Calculated properties

DFT (r2SCAN) predicts that AlPS3Se (space group P1) (-0.8% isotropic strain within the (001) plane) has a lattice parameter a of 5.595 Å, a cell length b of 5.700 Å, a c of 5.927 Å, a density of 2.725 g/cm3, an average nearest-neighbor distance of 2.118 Å and a shortest Al nearest-neighbour distance of 2.275 Å.

DFT (r2SCAN) gives VTiHfN3 (space group P3m1) (-1.6% isotropic strain within the (0001) plane) a lattice parameter a of 3.017 Å, a c of 7.435 Å, a density of 9.046 g/cm3, an average nearest-neighbor distance of 2.119 Å, a shortest Hf nearest-neighbour distance of 2.186 Å and a maximum distance from Hf to its first-shell neighbors of 2.207 Å.

DFT (r2SCAN) predicts that Al3Ga4As7 (space group R3m) has a lattice parameter a of 4.011 Å, a c of 68.74 Å, a density of 4.599 g/cm3 and an average nearest-neighbor distance of 2.455 Å.

DFT (r2SCAN) gives GaCu2Rh (space group P4/mmm) (+3% axial strain in the [110] direction) a lattice parameter a of 3.647 Å, a density of 9.716 g/cm3, an average nearest-neighbor distance of 2.536 Å, a shortest Cu nearest-neighbour distance of 2.536 Å, a maximum distance from Cu to its first-shell neighbors of 2.653 Å and an average Poisson strain of -0.858 %.

Experiment gives unstrained Al5C3N (E9_4 type, P63mc) a = 3.29, c = 21.64 Å. Experiment gives unstrained Al5C3N (P63mc) a density of 3.039 g/cm³ (X-ray density, X-ray diffraction). DFT (r2SCAN) predicts that Al5C3N (space group P63mc) (-1% biaxial strain in the (0001) plane) has a lattice parameter a of 3.256 Å, a c of 21.75 Å, a density of 3.075 g/cm3, an average nearest-neighbor distance of 1.915 Å, a shortest Al nearest-neighbour distance of 1.841 Å and a maximum distance from Al to its first-shell neighbors of 2.149 Å.

DFT (r2SCAN) gives HfTaMo2 (space group P4/mmm) a lattice parameter a of 3.251 Å, a c of 6.583 Å, a density of 13.16 g/cm3 and an average nearest-neighbor distance of 2.804 Å.

DFT (r2SCAN) predicts that ordered Mg0.75Hg0.25S (space group P-43m) (under 2 GPa) has a lattice parameter a of 5.660 Å, a density of 3.679 g/cm3, an average nearest-neighbor distance of 2.437 Å, a shortest Hg nearest-neighbour distance of 2.544 Å, a maximum distance from Hg to its first-shell neighbors of 2.544 Å and a relative volume variation of -3.059 %.

DFT (r2SCAN) predicts that AcNaTe2 (space group R-3m) has a lattice parameter a of 4.776 Å, a c of 22.59 Å, a density of 5.641 g/cm3, an average nearest-neighbor distance of 3.338 Å and a mean separation ⟨d⟩ between actinium and its 6 closest neighbors of 3.339 Å.

DFT (r2SCAN) predicts that Sc6ZnGeN8 (space group P-42m) has a lattice parameter a of 4.805 Å, a c of 9.502 Å, a density of 3.935 g/cm3 and an average nearest-neighbor distance of 2.010 Å.

DFT (r2SCAN) predicts that PdLa2Mg2 (space group I4/mmm) (-1.5% isotropic strain within the (001) plane) has a lattice parameter a of 3.599 Å, a c of 20.86 Å, a density of 5.321 g/cm3, an average nearest-neighbor distance of 3.106 Å, a shortest Pd nearest-neighbour distance of 3.123 Å and a maximum distance from Pd to its first-shell neighbors of 3.123 Å.

DFT (r2SCAN) predicts that L10 PdNi has a lattice parameter a of 2.689 Å, a c of 3.568 Å, a density of 10.63 g/cm3 and an average nearest-neighbor distance of 2.607 Å.

hybrid DFT (HSE06) gives Rb2Ag2HfS4 (space group C222) a lattice parameter a of 6.142 Å, a cell length b of 13.63 Å, a c of 6.114 Å, a density of 4.500 g/cm3 and an average nearest-neighbor distance of 2.695 Å.

In experiments on MoB (Cmcm), a = 3.142, b = 8.496, c = 3.072 Å (on the paper's own axes). In experiments on unstrained MoB (β, Cmcm), the density is 8.4 g/cm³. DFT (r2SCAN) gives orthorhombic MoB (+1% isotropic strain within the (010) plane) a lattice parameter a of 3.178 Å, a cell length b of 8.431 Å, a c of 3.113 Å, a density of 8.502 g/cm3, an average nearest-neighbor distance of 2.096 Å and a shortest B nearest-neighbour distance of 1.859 Å.

DFT (PBEsol) predicts that Pd7Te (space group Fm-3m) has a lattice parameter a of 7.879 Å, a density of 11.85 g/cm3 and an average nearest-neighbor distance of 2.786 Å.

DFT (PBEsol) gives MoBa3O6 (space group C2/m) a lattice parameter a of 10.39 Å, a cell length b of 6.035 Å, a c of 6.266 Å, a density of 6.093 g/cm3, an average nearest-neighbor distance of 2.133 Å and a β (conventional cell) of 123.1 degrees.

DFT (r2SCAN) predicts that AlCo2Si2 (space group P-3m1) has a lattice parameter a of 3.893 Å, a c of 4.583 Å, a density of 5.548 g/cm3 and an average nearest-neighbor distance of 2.271 Å.